VCl3 (R-3); AM05 (remark: it relaxed far from the starting structure); average volume per atom: 38 A^3/atom [experimental value: volume 22.62 Å³/atom (diffraction)]
orthorhombic BaIn2La2S7 (#55); r2SCAN+D4; average volume per atom: 25 A^3/atom
cohenite (iron carbide); GGA-PBE; average volume per atom: 9 A^3/atom [experimental value: volume 9.68 Å³/atom (180 K, diffraction)]
monoclinic AsKSe2 (#9); PBE+D3; average volume per atom: 30 A^3/atom [experimental value: AsKSe2 (P1): volume 30.79 Å³/atom (diffraction)]